Simulation summary

crystal; symmetry; system; theory; remark; result; experiment
Eu1 Gd4 O8 Sr1; Pmc21, #26; -; PBE+U; -; net magnetic moment μ 2.50 Bohr magnetons per atom; -
Ge1 Mg1 N4 Pb2; Ama2, #40; -; LDA; -; DOS near EF (about ±0.4 eV) 0.271 states/eV per atom; -
Ir6 Li1 P4; P-6m2, #187; -; LDA; -; average volume per atom 13.8 A^3/atom; -
Hf1 Mo1 N2; P-6m2, #187; -; GGA-PBEsol; -; DOS near EF (about ±0.2 eV) 0.641 states/eV per atom; -
w-BN; P63mc; +3% uniaxial strain along [0001]; r²SCAN; without LO-TO splitting; highest optical phonon frequency at Γ 1123 cm^-1; unstrained BN (hexagonal, AA' stacking, P63/mmc): highest zone-centre phonon 1366 cm⁻¹ (Raman spectroscopy)
Mo1 Sn1 Te4; P21/m, #11; at 2 GPa; PBE+D3(BJ); -; average volume per atom 25.8 A^3/atom; -
Ba1 Bi2 Nb2 O11; R-3m, #166; -; GGA-PBE; -; average volume per atom 18.0 A^3/atom; -
C2 Mo1 Ta1; P-6m2, #187; keeping the TaNbC2 lattice; GGA-PBEsol; -; "average nearest-neighbor distance 2.124 Å; average distance from the Mo site to its 5 nearest neighbors 2.152 Å"; -
Au1 Pd1 Ti2; Pmm2, #25; +0.75% uniaxial deformation along [001]; PET-MAD-S 1.6 (machine-learned potential); -; average volume per atom 16.1 A^3/atom; -
ordered Zr0.25Ti0.75O2; P2/m, #10; biaxially strained by -3% in the (100) plane; GGA-PBE; doubtful; electron effective mass m* 0.92 mₑ; -
rhombohedral silver bismuth diselenide; R-3m, #166; biaxially strained by -1.2% in the (11-20) plane; GGA-PBEsol; -; "strain energy Es 2.074 meV per atom; avg. in-plane stress (+ = tension) -1.156 GPa"; -
Al1 B1 N2; P-4m2, #115; biaxially strained by -1.5% in the (001) plane; PBE+D3(BJ); -; average volume per atom 7.9 A^3/atom; -
PbCdSSe; R3m; at 2 GPa; GGA-PBEsol; -; electron effective mass m* 0.21 mₑ; -
silver antimony disulfide; R-3m, #166; -; GGA-PBE; doubtful: the gap is so narrow that the bands may be crossed or inverted; calculated VBM–CBM gap 0.10 eV; AgSbS2 (phase not stated): band gap 1.72 eV
Be3 Co1 Mn1 Zn3; P-4m2, #115; -; MACE-MPA-0 (machine-learned potential); -; average volume per atom 11.1 A^3/atom; -
B1 N2 Sc1; P-6m2, #187; -; SCAN; doubtful: it includes the strain energy of another functional's geometry; heat of formation 0.01 eV/atom; -
ordered Sc0.75In0.25N; P-43m, #215; -; PET-OMat-S (machine-learned potential); -; lowest q = 0 optical phonon frequency ν_opt (minus sign if imaginary) 153.3 cm^-1; -
CsCl-type ZrPd; -; -; LDA; -; calculated VBM–CBM gap 0.00 eV; -
Al2 Ni1 Ru1; P4/mmm, #123; biaxially strained by -1% in the (110) plane; GGA-PBEsol; -; "DOS near EF (about ±0.2 eV) 0.346 states/eV per atom; mean magnitude of the group velocity on the Fermi surface 5.368 10⁵ m/s; strain energy Es 3.449 meV per atom; avg. in-plane stress (+ = tension) -4.358 GPa"; -
Th1 Zn2; P6/mmm, #191; sheared by +2.4% between the [1-100] and [11-20] axes; GGA-PBEsol; without LO-TO splitting; highest optical phonon frequency at Γ 203 cm^-1; -
Au1 In1 O3; C2/c, #15; biaxially strained by -2% in the (010) plane; GGA-PBE; doubtful; average nearest-neighbor distance 2.047 Å; -
S5 Ta2; I4/mmm, #139; -; GGA-PBE; -; heat of formation -0.54 eV/atom; -
B1 C1 Co1; P-6m2, #187; at 3 GPa; GGA-PBE; -; net magnetic moment μ 0.54 Bohr magnetons per atom; -
Al2 As3 In1; P3m1, #156; +1.6% uniaxial deformation along [0001]; PBE0; -; calculated minimum direct energy gap 2.166 eV; -